Computed values

TaMoN2 (P-6) | PW91 | volume per atom 11.3 A^3/atom
Ga2In2SeTe3 (Fmm2, orthorhombic), (001) biaxial strain, ε = +1.2% | PET-OMAD-S (machine-learned potential) | volume per atom 28.0 A^3/atom
Ta4Se5S3 (Cm, monoclinic) | r2SCAN+D3(BJ) | volume per atom 21.3 A^3/atom
PdCs2F6 (Fm-3m, cubic), under uniaxial strain of +1% in the [111] direction | PET-OMAD-S (machine-learned potential) | volume per atom 20.2 A^3/atom; vs experiment: unstrained PdCs2F6 (Fm-3m): volume = 20.25 Å³/atom (diffraction)
Zn4CdO5 (Cm, monoclinic) | PBEsol | volume per atom 12.6 A^3/atom
Ge4SSeTe2 (C2/m, monoclinic) | LDA | volume per atom 22.4 A^3/atom
Hg2SeTe (R3m) | SevenNet-l3i5 (machine-learned potential) | volume per atom 34.0 A^3/atom
In4Ga2PAs5 (C2), -0.75% biaxial strain in the (001) plane | PBEsol | volume per atom 25.6 A^3/atom
LaScO3 (P3m1) | LDA | volume per atom 13.3 A^3/atom; vs experiment: LaScO3 (Pnma): volume = 13.31 Å³/atom (diffraction)
GaAl6As6Sb (R3m), -0.5% biaxial strain in the (0001) plane | GFN1-xTB (tight binding) | volume per atom 22.4 A^3/atom
HfTiO4 (hafnium titanate) (I41md, tetragonal), (001) biaxial strain, ε = +2.25% | PBE | volume per atom 12.1 A^3/atom
zinc-blende indium bismuthide | PBE | volume per atom 40.3 A^3/atom; vs experiment: InBi (P4/nmm): volume = 29.88 Å³/atom (diffraction)
PbSnSe2 (R-3m) | PBE | volume per atom 28.9 A^3/atom
Cs2HgSe (Fm-3m) | PBE | volume per atom 42.1 A^3/atom
anatase-type zirconia, under uniaxial strain of -1.5% in the [001] direction | rigid-ion Morse (force field) | volume per atom 14.1 A^3/atom; vs experiment: unstrained ZrO2 (P21/c): volume = 11.88 Å³/atom (diffraction)
Sr2WO4 (I4/mmm), at 6 GPa | PBE | volume per atom 13.9 A^3/atom
TiHfPbCaO6 (I-4, tetragonal), (110) biaxial strain, ε = +2% | PBE | volume per atom 13.2 A^3/atom
Sn3Si4Ge7 (R3m, rhombohedral), R3m site ordering, fraction of unlike pairs = 14% | AM05 | volume per atom 24.8 A^3/atom
rutile tin dioxide (P42/mnm, tetragonal) | LDA | volume per atom 12.0 A^3/atom; vs experiment: volume = 11.91 Å³/atom (diffraction)
Mg2Zn3O5 (Imm2), -2% uniaxial strain along [100] | MACE-MPA-0 (machine-learned potential) | volume per atom 12.2 A^3/atom
HgMnSe2 (Cm, monoclinic), under uniaxial strain of +2% in the [001] direction | PBE | volume per atom 27.7 A^3/atom
Sn2GeTe3 (P-3m1, trigonal) | PET-MAD-S 1.6 (machine-learned potential) | volume per atom 30.5 A^3/atom
Al2GaScN4 (P-42m, tetragonal), pressurized to 5 GPa | PBE | volume per atom 11.7 A^3/atom
calcite-type strontium carbonate (R-3c, rhombohedral), under uniaxial strain of +1.5% in the [1-100] direction | SevenNet-l3i5+D3(BJ) (machine-learned potential) | volume per atom 14.6 A^3/atom; vs experiment: unstrained SrCO3 (Pnma): volume = 12.84 Å³/atom (diffraction)
Ba2AlTaO6 (Fm-3m) | LAK | volume per atom 13.0 A^3/atom
B2 TlMg | r2SCAN | volume per atom 23.8 A^3/atom; vs experiment: volume = 23.88 Å³/atom (diffraction)
Hg7SeSTe5 (Cm), -0.75% biaxial strain in the (001) plane | SCAN | volume per atom 31.8 A^3/atom
Ga4As3N (P-43m, cubic) | GFN1-xTB (tight binding) | volume per atom 20.9 A^3/atom
GaBN2 (P-6m2, hexagonal) | r2SCAN+rVV10 | volume per atom 12.5 A^3/atom
NiPdPt2Co2 (C2/m, monoclinic) | EAM (force field) | volume per atom 12.9 A^3/atom
AlB5N6 (P-62m, hexagonal), under uniaxial strain of -4.5% in the [1-100] direction | PBE+D3(BJ) | volume per atom 9.2 A^3/atom
Ti2ZrPb3O9 (P-3m1, trigonal) | PBE | volume per atom 13.4 A^3/atom